First-principles data

β-Si3N4 in P63/m was studied in PET-OMat-S+D3(BJ) (machine-learned potential), where its volume equals 10.4 Å³/atom. Measurements on Si3N4 (P63/m) find a volume of 10.39 Å³/atom (200 K, diffraction). Within rev-vdW-DF2, PdSeS in Pca21 (-1.5% biaxial strain in the (010) plane) is found to have a volume of 20.4 Å³/atom. trigonal As1 Na1 Se1 Te1 in No. 156 was studied in PET-OMAD-S+D3(BJ) (machine-learned potential), where its volume equals 31.6 Å³/atom. Within PET-OMat-S (machine-learned potential), Ag3Cu3Sn2 in Pmm2 is found to have a volume of 17.1 Å³/atom. tetragonal NiFe intermetallic in No. 99 (initial space group P4mm) was studied in EAM (force field), where its volume equals 10.6 Å³/atom. Experiment gives NiFe (P4/mmm) a volume of 11.49 Å³/atom (diffraction). Within GGA-PBEsol, triclinic Ge1 N4 O2 Si2 Ti1 in No. 1 (+1% axial strain in the [010] direction) is found to have a volume of 13.7 Å³/atom. rhombohedral Rh3Pb2S2 (rhodium lead sulfide) in No. 166 (biaxial ε∥ = -2%, (0001) plane) was studied in DFT-LDA, where its volume equals 17.9 Å³/atom. ScGaB2N4 in Amm2 (+0.5% uniaxial strain along [010]) was studied in PET-MAD-S 1.6 (machine-learned potential), where its volume equals 9.1 Å³/atom. cubic yttria was studied in GGA-PBEsol, where its volume equals 14.6 Å³/atom. In the lab, it shows a volume of 14.90 Å³/atom (295 K, diffraction). Within GGA-PBEsol, HfRuCrN3 in I4mm is found to have a volume of 9.9 Å³/atom. InGaSe2 in R3m was studied in optB88-vdW, where its volume equals 28.7 Å³/atom. Within PET-OMAD-S (machine-learned potential), hexagonal sodium antimonide in No. 194 (biaxial ε∥ = +0.75%, (0001) plane) is found to have a volume of 29.3 Å³/atom. As measured, unstrained Na3Sb (P63/mmc) has a volume of 29.48 Å³/atom (diffraction).